| Formula | Space group | System | observed | Theory | Computed E_g [eV] |
|---|---|---|---|---|---|
| MgGeO3 | No. 8 | - | MgGeO3 (Pbca): optical gap = 5.68 eV (polycrystal, 295 K, diffuse reflectance) | PBE0@PBE | 2.75 |
| Ta4Nb2C3N3 | No. 189 | 1/1 superlattice | - | r²SCAN+rVV10 | 0.00 |
| CdCl2 | - | 2D sheet | - | HSE03 | 5.14 |
| Bi2S3 | - | 2D sheet, bilayer, 0° twist, S over deeper-lying S | - | LDA (VWN) | 0.61 |
| ordered Hf0.5Ti0.5O2 | No. 65 | 1/1 superlattice | Hf0.5Ti0.5O2 (orthorhombic, Pbcn): optical gap = 3.42 eV (film, annealed, indirect allowed transition, XPS Hf:Ti 0.38:0.62, optical absorption) | HSEsol | 3.61 |
| Sc2TaNbO8 | No. 2 | 2/2 superlattice | - | HSE03 | 5.16 |
| ordered Zr0.5Ti0.5Br | - | 2D sheet, bilayer, one layer rotated by 180°, Br directly above Ti | - | DFT (LDA) | 0.00 |
| BaAgBi | No. 194 | - | - | optB88-vdW | 0.00 |
| CoNi3Al8 | No. 12 | - | - | DFT-PBE | 0.00 |
| WS2 | - | 2D sheet, untwisted bilayer, S facing a hollow of the other layer | - | LDA (VWN) | 1.38 |
| TiSiO4 | No. 65 | - | - | AM05 | 1.06 |
| TiSnSe4 | No. 17 | 2/2 superlattice | - | DFT-PBEsol | 0.71 |
| TaSTe | - | sheet, two layers, turned 180°, S over Te | - | DFT (LDA) | 0.00 |
| CsRbAu2Te2 | No. 25 | 1/1 superlattice | - | DFT-HSE06 | 1.66 |
| MoS2 | - | 2D sheet, bilayer, 180° twist, S on top of S | - | DFT (LDA) | 1.60 |
| Sn4SSeTe2 | No. 6 | - | - | rev-vdW-DF2 | 0.34 |
| Cd2PCl | No. 156 | - | - | DFT-PBEsol | 0.00 |
| SnSe2 | - | 2D sheet, two monolayers in the same orientation, selenium above tin | - | rev-vdW-DF2 | 0.39 |
| CuNiInSb | No. 6 | 1/1 superlattice | - | DFT-PBE | 0.00 |
| Ge2Sb2S5 | - | sheet | - | r²SCAN+rVV10 | 0.75 |
| half-Heusler TiNiGe | - | - | - | GW (G0W0 from PBE) | 0.98 |
| InGaSeTe | - | sheet, two layers, turned 180°, Se over In | - | HSE06@PBE | 0.78 |
| CdZnSSe | No. 160 | - | Cd0.5Zn0.5S0.5Se0.5 (wurtzite, P63mc): band gap = 2.45 eV (film, 300 K, optical transmission) | PBEsol0 | 2.63 |
| A-type Lu2O3 | P-3m1 | - | Lu2O3 (Ia-3): band gap = 5.5 eV (optical edge) | HSE06@PBE | 5.77 |